How well do first-principles methods describe Sc3Co2Ge3 (Cmcm)?

Volume
- calculated, r2SCAN+rVV10: 16.32 Å³/atom
- calculated, PBE: 16.58 Å³/atom
- calculated, PBEsol: 15.93 Å³/atom
- calculated, r2SCAN: 16.47 Å³/atom
- calculated, MACE-MPA-0 (machine-learned potential): 16.39 Å³/atom
- measured: 16.76 Å³/atom (diffraction)